Calculations on half-Heusler ScPdSb(110) surface (4.4 Å film) with WC yield a valence band maximum below the vacuum level of 3.88 eV.
With revPBE, we obtain for ordered Cs$_{0.5}$Rb$_{0.5}$H$_{2}$PO$_{4}$ (space group Pm) (remark: doubtful: it includes the strain energy of another functional's geometry) a CsH$_{2}$PO$_{4}$–RbH$_{2}$PO$_{4}$ mixing energy (P21/m endmembers as reference) of 1.511 meV atom⁻¹.
Calculations on bcc In with DFT (PBEsol) yield an a of 3.723 Å, a mass density of 7.388 g cm⁻³, a mean distance to the closest neighbouring atom of 3.224 Å and a min. internuclear distance of 3.224 Å. Experiment gives In (face-centred tetragonal, I4/mmm) a density of 7.3 g/cm³ (293 K).
With DFT (PBEsol), we obtain for AlB2-type CaGa$_{2}$(11-20) surface (space group P6/mmm) (10.8 Å film) a near-Fermi-level density of states (DOS, window half-width ≈ 0.2 eV) of 0.824 states/eV per atom.
With PET-OMat-S (machine-learned potential), we obtain for P on the S site (P$_\text{S}$) (site 2 of 5) in a sheet of ordered Hf$_{0.4}$Zr$_{0.6}$S$_{2}$ (1 in 20) a substitution energy of 2.51 eV.
With PET-OMat-S (machine-learned potential), we obtain for ordered Cs$_{0.5}$Rb$_{0.5}$Sn$_{2}$Cl$_{2.5}$Br$_{2.5}$ (space group P1) an E$_{form}$ of -1.33 eV atom⁻¹.
With DFT (PBEsol), we obtain for thiogallate-type CdAl$_{2}$S$_{4}$ a calculated largest E$_{g}$ near the Fermi energy of 2.843 eV and a calculated HOMO-LUMO gap of 2.843 eV. Experimentally, it has an optical gap of 3.94 eV (assuming a direct transition, at 85 K, from optical transmittance and reflectance, on a single crystal).
Calculations on InAl$_{2}$Sb$_{3}$(11-20) surface (space group P3m1) (6.7 Å film) with HSE06@PBE yield a valence band maximum below the vacuum level of 5.12 eV.
With optB86b-vdW, we obtain for the (110) surface of WGeSi (space group I4mm) (11.6 Å film) (remark: doubtful: it includes the strain energy of another functional's geometry) a surface formation energy of 2.29 J/m2.
With DFT (LDA), we obtain for neutral Si on the C site (Si$_\text{C}$) (site 1 of 2) in 4H-SiC (space group P6$_{3}$mc) (32-atom cell) a calculated largest E$_{g}$ near the Fermi energy of 0.542 eV and a calculated HOMO-LUMO gap of 0.542 eV. When undoped SiC (4H, P63mc) is measured, the band gap is 3.2 eV (indirect).
With DFT (LDA), we obtain for HfZrCl6 (space group P-31m) a near-Fermi-level density of states (DOS, window half-width ≈ 0.4 eV) of 0.290 states/eV per atom.
Calculations on the (010) surface of LiTi2O4 (space group Imm2) (8.0 Å film) with DFT (PBEsol) yield a near-Fermi-level density of states (DOS, window half-width ≈ 0.2 eV) of 0.306 states/eV per atom.
Calculations on CsCl-type RuSi(110) surface (space group Pm-3m) (6.1 Å film) with DFT (LDA) yield a near-Fermi-level density of states (DOS, window half-width ≈ 0.2 eV) of 0.532 states/eV per atom.
With PBE+D3(BJ), we obtain for Hf3TaSe8 (space group C2/m) an atomic volume of 23.2 Å³ per atom.
With DFT (PBEsol), we obtain for RhCo(10-10) surface (space group R-3m) (3.8 Å film) an E$_{vac}$ − E$_{F}$ of 4.83 eV.
Calculations on α-WP$_{2}$(100) surface (14.9 Å film) with PET-OMAD-S (machine-learned potential) yield a surface formation energy of 1.69 J/m2.
Calculations on F substituting for O (4-fold site) in Sr2RuHfO6 (space group I4/m) (8.33% F) with DFT (PBE) yield a total magnetization of the cell of 3 μB and a maximum atom-resolved spin moment of 1.133 μB.
With PW91, we obtain for Fe$_{3}$Si (space group Fm-3m) a calculated band gap E$_{g}$ of 0.00 eV. When it is measured, the band gap is 0 eV (metallic, no gap).
Calculations on the (110) surface of GaAlN2 (space group P4/mmm) (8.3 Å film) with rSCAN (remark: doubtful: it includes the strain energy of another functional's geometry) yield a surface formation energy of 1.27 J/m2.
Calculations on neutral Mo on the W site (Mo$_\text{W}$) in ordered W$_{0.5}$Mo$_{0.5}$N (space group P6$_{3}$/mmc) (32-atom cell, from the pure elements) with AM05 (remark: doubtful: it includes the strain energy of another functional's geometry) yield a defect formation enthalpy ΔH$_{f}$ of -0.57 eV.
With PET-MAD-S 1.6 (machine-learned potential), we obtain for Tl8C4Te2SeS (space group R3m) a maximum zone-centre vibrational frequency of the computational cell of 468.9 1/cm and a Tl$_{4}$C$_{2}$TeSe–Tl$_{4}$C$_{2}$TeS mixing energy (R3m endmembers as reference) of 0.305 meV atom⁻¹.
With DFT (PBEsol), we obtain for TiNbO$_{4}$(100) surface (space group Cmmm) (6.6 Å film) a mean distance to the closest neighbouring atom of 1.895 Å, a film thickness t from the outermost nuclear positions of 6.219 Å and a min. internuclear distance of 1.806 Å.
Calculations on monoclinic AlNbO$_{4}$(100) surface (11.7 Å film) with DFT (PBE) yield an EA of 4.31 eV.
Calculations on ordered Si$_{0.5}$Sn$_{0.5}$(0001) surface (space group P-6m2) (20.9 Å film, hydrogen-capped) with WC (remark: doubtful: the gap is so narrow that the bands may be crossed or inverted) yield a calculated smallest direct gap of 0.140 eV.